Calculated properties

## PdAuSn (space group I4mm)
SevenNet-0 (machine-learned potential) results
cell volume per atom: 18.8 Å³ per atom

## Y-Zr compound Y3Zr (space group Pm-3m)
PBEsol results
E_form: 0.10 eV per atom

## beta-gallium monosulfide, uniaxial ε_[11-20] = +3%, ε⊥ = 0
HSE06+D3 results
theoretical minimum vertical band gap: 2.449 eV
E_strain: 6.820 meV atom⁻¹
tension-positive uniaxial stress: 3.208 GPa
experiment: unstrained GaS (P63/mmc): smallest direct gap 2.92 eV (modulated reflectance at room temperature)

## strontium scandate (SrSc2O4) (space group Fd-3m)
HSE06 results
theoretical minimum vertical band gap: 5.729 eV

## ordered Cd0.2Hg0.8S0.2Se0.8 (space group I-4m2)
PET-OMAD-S (machine-learned potential) results
remark: without LO-TO splitting
ω_max(Γ): 228 1/cm

## Co2NiSi3P6 (space group C2), -1.2% biaxial strain parallel to (010)
HSE06 results
E_strain: 2.347 meV atom⁻¹
mean in-plane stress σ∥ (positive = tensile): -1.867 GPa

## SnSeTe (space group P-3m1)
HSE06 results
DOS within ~0.2 eV of EF: 0.388 states/eV per atom

## Al2BiSbO8 (space group Cmmm)
MACE-MPA-0 (machine-learned potential) results
cell volume per atom: 11.1 Å³ per atom

## lithium scandium niobium oxide LiSc2NbO6 (space group R3), +1.5% biaxial strain parallel to (0001)
HSE06 results
theoretical minimum vertical band gap: 5.525 eV
E_strain: 5.243 meV atom⁻¹
mean in-plane stress σ∥ (positive = tensile): 4.770 GPa

## zinc-blende CdS (space group F-43m), +3% biaxial strain in the (111) plane, other dimensions held
r²SCAN results
theoretical minimum vertical band gap: 1.318 eV
experiment: unstrained CdS (sphalerite, F-43m): band gap 2.4 eV

## tantalum disulphide (TaS2) (space group R-3m)
r²SCAN+D3(BJ) results
cell volume per atom: 19.7 Å³ per atom
experiment: TaS2 (Fmm2): volume 35.06 Å³/atom (diffraction)

## InAu2Sb (space group Pm), -1.5% uniaxial strain along [010]
r²SCAN results
longest Sb–neighbour distance in the first coordination sphere: 2.904 Å
average lateral strain: 0.616 %

## Y2IrSi (space group Amm2)
r²SCAN results
a-axis lattice constant: 3.937 Å
lattice parameter b: 4.200 Å
c: 10.64 Å
D_calc: 7.517 g/cm3
average distance from each atom to its closest neighbor: 2.722 Å
min. Ir–1NN distance: 2.466 Å

## Zr-Ru-Pd compound Zr4RuPd (space group P4/mmm)
PBEsol+SOC results
DOS within ~0.2 eV of EF: 0.840 states/eV per atom

## MnP-type nickel monosilicide (space group Pnma), +2% (100) biaxial strain, out-of-plane dimension fixed
HSE06 results
remark: doubtful
DOS within ~0.2 eV of EF: 0.210 states/eV per atom

## Pb2HfZrO6 (space group R3)
PBEsol results
remark: doubtful: the cell may not be fully relaxed
total (electronic + ionic) dielectric constant: 17.8

## iron gallium germanide Fe6GaGe (space group P4/mmm)
MACE-MPA-0 (machine-learned potential) results
incompressibility: 159 GPa

## Ta2WCO2 (space group Amm2)
PBEsol results
cell volume per atom: 11.0 Å³ per atom

## CaMgNi4 (space group F-43m)
HSE06 results
remark: doubtful: a missing or small moment may come from starting with too little spin, or none
DOS within ~0.2 eV of EF: 0.665 states/eV per atom

## Te2Se (space group P63mc), P = 6 GPa
r²SCAN+D3(BJ) results
theoretical Eg: 0.30 eV

## ordered Ge0.125Si0.875 (space group Pmm2), ε_[001] = +1%, uniaxial
Tersoff (force field) results
cell volume per atom: 20.4 Å³ per atom

## Ti-Ir compound Ti5Ir (space group P4/mmm)
rSCAN results
DOS within ~0.2 eV of EF: 1.143 states/eV per atom

## Nb-V-Mo compound NbVMo2 (space group Imm2)
PET-OMAD-S (machine-learned potential) results
remark: without LO-TO splitting
ω_max(Γ): 274 1/cm

## AlBN2 (space group Cm), P = 1.5 GPa
HSE06 results
theoretical minimum vertical band gap: 4.847 eV

## KZrNO5 (space group C2/c)
r²SCAN+D3(BJ)-ATM results
remark: doubtful: it includes the strain energy of another functional's geometry
E_form: -1.59 eV per atom

## tantalum hafnium boride Ta2HfB6 (space group P6/mmm)
PBEsol results
cell volume per atom: 9.2 Å³ per atom

## W3S2Se4 (space group P3m1)
HSE06 results
theoretical Eg: 0.00 eV

## Na2CdGeS4 (space group I-4)
PBEsol results
E_form: -0.79 eV per atom

## Li2GeMoN4 (space group I-4)
PET-OMAD-S (machine-learned potential) results
remark: without LO-TO splitting
ω_max(Γ): 904 1/cm

## ordered InP0.25As0.5Sb0.25 (space group I-42m)
PBEsol results
elastic stiffness constant C44: 34.66 GPa
VRH Poisson's ratio: 0.294
empirical-model Hv: 3.917 GPa
longitudinal sound velocity vl (polycrystalline): 4.031 km s⁻¹
transverse acoustic velocity vT in polycrystalline form: 2.178 km s⁻¹
Debye temperature from elastic constants: 235.8 K

## ordered Sn0.4Si0.4Ge0.2 (space group R3m), ε_[0001] = -1.6%, uniaxial
PBEsol results
DOS within ~0.2 eV of EF: 0.054 states/eV per atom
E_strain: 2.498 meV atom⁻¹
tension-positive uniaxial stress: -1.922 GPa

## ordered Rb0.75K0.25I (space group Cmmm)
SOGGA11-X results
theoretical minimum vertical band gap: 6.147 eV